When CoNi5Ir (P1) is calculated with r2SCAN meta-GGA, the formation enthalpy is 0.00 eV atom⁻¹.

We ran r2SCAN meta-GGA on PrZnGa (P-6m2) and found that its formation enthalpy is -0.62 eV atom⁻¹.

We ran r2SCAN+rVV10 on K2HfF6 (Fm-3m) and found that its K_0 is 21 GPa.

We ran r2SCAN meta-GGA on GdGa2 (P6/mmm) and found that its G is 63.2 GPa and its Young's modulus E is 150 GPa.

When Li3MnRhO5 (C2/m) is calculated with r2SCAN meta-GGA, the volume per atom is 8.7 Å³ per atom.

We ran r2SCAN meta-GGA on Al3AsP2 (Cmc21) and found that its formation enthalpy is -0.70 eV atom⁻¹.

When Sc2ZrCl4 (Cm) is calculated with HSE06 hybrid DFT, the theoretical band gap E_g is 0.88 eV.

When Ag3ReO5 (R-3) is calculated with r2SCAN meta-GGA, the formation enthalpy is -0.86 eV atom⁻¹.

We ran r2SCAN meta-GGA on PaU2Sb2N3 (P4/nmm) (remark: the magnetic order is undecided) and found that its magnetization M is 0.49 μ_B/atom.

We ran r2SCAN+D4 on CuNb2Te4 (P-3m1) and found that its formation enthalpy is -0.36 eV atom⁻¹.

When xenotime YPO4 (I41/amd) is calculated with r2SCAN meta-GGA, the formation enthalpy is -3.30 eV atom⁻¹.

We ran r2SCAN meta-GGA on Mn7ThO12 (Pm) and found that its mass per unit volume is 6.46 g/cm3, its decomposition energy (negative if stable) is 96 meV atom⁻¹, its atomisation energy per atom is 5.43 eV atom⁻¹ and its electronic DOS g(E_F) is 0.16 per eV per atom.

When MnV4O5 (R-3m) is calculated with r2SCAN+U, the theoretical band gap E_g is 1.79 eV.

When K5BiO4 (Cm) is calculated with r2SCAN meta-GGA, the formation enthalpy is -1.35 eV atom⁻¹.

When wurtz-kesterite Ag2ZnSiS4 is calculated with r2SCAN meta-GGA, the formation enthalpy is -0.62 eV atom⁻¹.

When TcOF2 (Cc) is calculated with r2SCAN meta-GGA, the magnetization M is 0.00 μ_B/atom.

When NaAl(CO3)(OH)2 (Imma) is calculated with HSE06 hybrid DFT, the formation enthalpy is -1.91 eV atom⁻¹. As measured, NaAl(CO3)(OH)2 (Imma) has a formation enthalpy of -1963 kJ/mol (powder, 298 K, HCl solution calorimetry).

When TlBaO2Br (Cmcm) is calculated with an optimally tuned hybrid (PBE-based, with a spin-orbit correction), the theoretical band gap indirectness (E_dir − E_g) from the optimally tuned hybrid is 0.41 eV.

We ran PBEsol+DMFT at 600 K with a fixed double counting, paramagnetic on HfV2H4 (I41/a) and found that its theoretical paramagnetic-phase band gap from dynamical mean-field theory is 0.0 eV, its m*/m_band (DMFT) is 1.2, its Sommerfeld parameter γ per f.u. in dynamical mean-field theory (DMFT) is 11.0 mJ/(mol K²), its max. local √⟨m_z²⟩ (DMFT) is 1.89 Bohr magnetons and its largest long-lived local moment along one axis in paramagnetic DMFT is 0.2 Bohr magnetons.

When Zn2NI (Pnma) is calculated with HSE06 hybrid DFT, the theoretical band gap E_g is 2.86 eV.

We ran r2SCAN+U on HgCrSiF6 (P4/m) and found that its volume per atom is 17.4 Å³ per atom.

When LiMnVO4 (Imma) is calculated with r2SCAN+rVV10, the volume per atom is 10.2 Å³ per atom. As measured, LiMnVO4 (Cmcm) has a volume of 11.45 Å³/atom (297 K, diffraction).

When La2O2Se (P-3m1) is calculated with G0W0 with spin-orbit coupling, the theoretical band gap E_g is 3.86 eV.

When AgAuS (Cmcm) is calculated with r2SCAN+rVV10, the volume per atom is 20.2 Å³ per atom.

When K3Hg2Bi3 (Cmcm) is calculated with DFT-LDA, the magnetization M is 0.00 μ_B/atom.

When CoRh2O4 (Fd-3m) is calculated with DFT (PBE), the magnetization M is 0.00 μ_B/atom.

When Li2PbGeS4 (I-42m) is calculated with r2SCANh, the theoretical band gap E_g is 3.17 eV. When it is measured, the optical gap is 2.41 eV (reported as an indirect gap, at an unstated temperature).

When TiRuSi (P-62m) is calculated with r2SCAN meta-GGA, the magnetization M is 0.00 μ_B/atom.

When Li2SrSn (Fm-3m) is calculated with r2SCAN meta-GGA, the volume per atom is 23.1 Å³ per atom.

We ran r2SCAN+U on La2CoAlO6 (Fm-3m) and found that its formation enthalpy is -3.12 eV atom⁻¹.

We ran HSE06 with spin-orbit coupling on CsBiTe2 (R-3m) and found that its theoretical band gap E_g is 0.78 eV.

We ran DFT (PBE) on B2SO6 (I-42d) and found that its theoretical band gap E_g is 6.09 eV.